With PET-OMat-S (machine-learned potential), we obtain for Ta<sub>2</sub>Ag (space group I4/mcm, tetragonal) (remark: without LO-TO splitting) a highest optical phonon frequency at Γ of 302 cm^-1. With WC, we obtain for MgCo<sub>4</sub>O<sub>8</sub> (space group R3m, rhombohedral) a net magnetization of 0.5 μB/atom. Calculations on CuIn3 (space group Immm) with r2SCAN+rVV10 yield a density of states within about 0.2 eV of the Fermi energy of 0.359 states/eV per atom. Calculations on Ca<sub>2</sub>ZnN<sub>2</sub> (space group I4/mmm, tetragonal) (in the unit cell of Sr<sub>2</sub>ZnN<sub>2</sub>) with DFT (PBEsol) (remark: doubtful) yield a static dielectric constant of 44. Calculations on RbAu<sub>4</sub>In<sub>6</sub> (space group P-6m2, hexagonal) with LDA (VWN) yield a density of states within about 0.4 eV of the Fermi energy of 0.339 states/eV per atom. With r2SCAN meta-GGA, we obtain for TaCuCoAl (space group P4mm, tetragonal) a cell volume per atom of 13 Å³/atom. Calculations on Mn3TeO6 (space group R3) with DFT (PBEsol) yield a cell volume per atom of 11 Å³/atom. Experimentally, Mn3TeO6 (R-3) has a volume of 12.11 Å³/atom (293 K, diffraction). Calculations on Au<sub>4</sub>HfS<sub>4</sub> (space group I-42m, tetragonal) with DFT (PBE) yield a formation energy per atom of -0.3 eV atom⁻¹. Calculations on TiSn<sub>2</sub>SiO<sub>8</sub> (space group P3m1, trigonal) (at 2 GPa) with DFT (PBEsol) yield an a of 5.833 Å, a lattice parameter c of 9.710 Å, a ρ<sub>calc</sub> of 2.561 g/cc, an average nearest-neighbor distance of 1.727 Å, a min. Ti–1NN distance of 1.764 Å and a largest Ti–ligand distance in the first coordination shell of 1.793 Å. With DFT-LDA, we obtain for ScCdInO<sub>4</sub> (space group R3m, rhombohedral) an electron effective mass of 0.25 m0. Calculations on Cs<sub>2</sub>Sn<sub>2</sub>Cl<sub>3</sub>Br<sub>3</sub> (space group P-4m2, tetragonal) with PBE+D3 yield a cell volume per atom of 37 Å³/atom. Calculations on Heusler Ni<sub>2</sub>MgSn with r2SCAN meta-GGA yield a calculated band gap of 0.0 eV. With r2SCAN+D3(BJ), we obtain for GaAlAs<sub>2</sub> (space group P-4m2, tetragonal) ((001)-plane biaxial strain: -1.5%) a cell volume per atom of 22 Å³/atom. Calculations on Al<sub>3</sub>P<sub>2</sub>As (space group P3m1, trigonal) (+0.5% uniaxial strain parallel to [0001]) with DFT (PBEsol) yield a static dielectric constant of 11. Calculations on InGa<sub>3</sub>Se<sub>4</sub> (space group Cm, monoclinic) (+0.75% uniaxial strain parallel to [100]) with PBE+D3(BJ) yield an a of 16.39 Å, a lattice constant b of 3.834 Å, a lattice parameter c of 6.652 Å, a ρ<sub>calc</sub> of 5.136 g/cc, an average nearest-neighbor distance of 2.498 Å and a min. In–1NN distance of 2.589 Å. Calculations on GeScSbSe<sub>4</sub> (space group I-4m2, tetragonal) with r2SCANh yield a calculated band gap of 0.4 eV. Calculations on B2 ZrNi with revTPSS yield a density of states within about 0.2 eV of the Fermi energy of 1.155 states/eV per atom and a Fermi-surface average of v<sub>F</sub> of 4.281 10⁵ m/s. With r2SCAN+D3(BJ)-ATM, we obtain for NaLiI<sub>6</sub>O<sub>16</sub> (space group P-4, tetragonal) (remark: doubtful) an electron effective mass of 1.29 m0. With DFT (PBEsol), we obtain for cubic AlBiNb6 (space group Pm-3) a density of states within about 0.2 eV of the Fermi energy of 1.289 states/eV per atom. With r2SCAN meta-GGA, we obtain for TaVMoC<sub>3</sub> (space group P3m1, trigonal) a calculated band gap of 0.0 eV. Calculations on Ge3Si3N8 (space group P-6) with HSE06@PBE yield a calculated band gap of 4.7 eV. Calculations on BaSnP2O8 (space group C2/m) (+2.4% uniaxial strain along [001], other dimensions held) with r2SCAN+D3(BJ)-ATM yield a calculated band gap of 4.7 eV. In experiments on unstrained BaSnP2O8 (C2/m), the optical gap is 3.65 eV (UV absorption edge, UV-Vis absorption). Calculations on S (space group P3<sub>1</sub>21, trigonal) ((0001)-plane biaxial strain: +2.25%) with PBE+D3 yield a cell volume per atom of 28 Å³/atom. In experiments on unstrained S (Fddd), the volume is 25.76 Å³/atom (298 K, diffraction). Calculations on In<sub>2</sub>Ga<sub>2</sub>Se<sub>3</sub>Te (space group P3m1, trigonal) (strained +3.38% in shear between [11-20] and [1-100]) with PBE+D3(BJ) yield an E<sub>strain</sub> of 2.121 meV per atom and a shear stress σ<sub>s</sub> of 0.764 GPa. Calculations on GeBiInTe4 (space group I-4m2) with WC yield a density of states within about 0.2 eV of the Fermi energy of 0.373 states/eV per atom. Calculations on Li<sub>2</sub>CdZnP<sub>2</sub> (space group R3m, rhombohedral) (-4.5% strain along the [1-100] axis, no transverse cell relaxation) with PBE+D3 yield an electron effective mass of 0.11 m0. With WC, we obtain for B4 MgSe (strained +5.4% in shear between [0001] and [11-20]) a calculated band gap of 2.4 eV. When unstrained MgSe (zincblende, F-43m) is measured, the band gap is 4.0 eV. With r2SCAN+rVV10, we obtain for ZrTiSi<sub>2</sub> (space group Cmmm, orthorhombic) (remark: doubtful: it includes the strain energy of another functional's geometry) a formation energy per atom of -0.5 eV atom⁻¹. Calculations on δ-TiN with r2SCAN meta-GGA yield a cell volume per atom of 10 Å³/atom. Experimentally, it has a volume of 9.51 Å³/atom (diffraction). With HSE06 hybrid DFT, we obtain for SnPt3SSe7 (space group P3m1) a calculated band gap of 0.0 eV. Calculations on HfNiSi<sub>2</sub> (space group Pmma, orthorhombic) (at 6 GPa) with DFT (PBE) yield a density of states within about 0.2 eV of the Fermi energy of 0.454 states/eV per atom. Calculations on C40 CrSi2 (space group P6222) (at 3 GPa) with PET-OMAD-S (machine-learned potential) (remark: without LO-TO splitting) yield a highest optical phonon frequency at Γ of 478 cm^-1. As measured, CrSi2 (P6222) has a highest zone-centre phonon of 456 cm⁻¹ (the highest Raman-active mode, at 295 K, by Raman spectroscopy, on a single crystal).